1. trigonal In2AlSb3 (P3m1, trigonal), [11-20] axis strained uniaxially by +1%: LDA volume 31.6 Å³/atom
2. rhombohedral Sn3SiO8 (R-3, rhombohedral), -3% biaxial strain parallel to (10-10): rigid-ion Morse (force field) volume 9.9 Å³/atom
3. cubic AsTe (F-43m, cubic): PBE volume 36.5 Å³/atom
4. hexagonal Eu2O3: PBEsol volume 14.0 Å³/atom [expt.: Eu2O3 (Ia-3): volume 16.05 Å³/atom (diffraction)]
5. t-Te: optB88-vdW volume 34.7 Å³/atom [expt.: volume 33.94 Å³/atom (diffraction)]
6. Ti5Ge3 (P63/mcm), -3% uniaxial strain along [1-100]: PBEsol volume 15.5 Å³/atom [expt.: unstrained Ti5Ge3 (P63/mcm): volume 16.06 Å³/atom (diffraction)]
7. Lu2Ni3Si5 (Ibam): PET-OMat-S (machine-learned potential) volume 14.6 Å³/atom
8. orthorhombic Li3SbTe4 (Amm2, orthorhombic): PET-OMat-S (machine-learned potential) volume 26.0 Å³/atom
9. trigonal CuInI4 (P-3m1, trigonal), -2.4% biaxial strain parallel to (0001): PBE+D3(BJ) volume 30.7 Å³/atom
10. trigonal C3Si (P3m1, trigonal): SevenNet-l3i5 (machine-learned potential) volume 8.0 Å³/atom
11. FeCr2O5 (Amm2): PBE+U volume 11.5 Å³/atom
12. GaBi (P4/nmm): PBE volume 27.4 Å³/atom